crystal; space group; case; measured; method; remark; theoretical Eg^dir [eV]
InGa3PAs3; Pmm2; -; -; B3LYP; -; 1.235
YAuO2; P63/mmc; -; -; DFT-PBE; -; 2.776
rutile SnO2; P42/mnm; at 12 GPa; SnO2 (rutile, P42/mnm) at ambient pressure: band gap = 3.8 eV (powder, UV-vis-NIR diffuse reflectance); DFT-PBEsol; doubtful; 1.474
MgZn5O6; R3; -; -; hybrid DFT (HSE06); -; 2.910